Simulation summary

crystal & space group & case & functional & average volume per atom [Å^3/atom] & measured \\
\hline
α-quartz SiO2 & P3121 & - & LAK & 12.5 & volume = 12.56 Å³/atom (diffraction) \\
nickeline (NiAs) & - & - & PET-MAD-S 1.6 (machine-learned potential) & 14.0 & volume = 14.07 Å³/atom (diffraction) \\
antifluorite Ir2P & - & - & DFT (r2SCAN) & 14.3 & volume = 14.19 Å³/atom (diffraction) \\
YRu2Si2 & I4/mmm & - & DFT (PBEsol) & 16.3 & - \\
Na2HgO2 & I4/mmm & pressure: 5 GPa & rev-vdW-DF2 & 14.2 & Na2HgO2 (I4/mmm) at ambient pressure: volume = 15.49 Å³/atom (diffraction) \\
zinc blende AlP & - & - & PET-OMAD-S (machine-learned potential) & 20.5 & - \\
ordered Hf0.5Ti0.5Si2 & F222 & - & PET-OMat-S (machine-learned potential) & 15.3 & - \\
VNb2N3 & P-6m2 & - & DFT (PBEsol) & 9.9 & - \\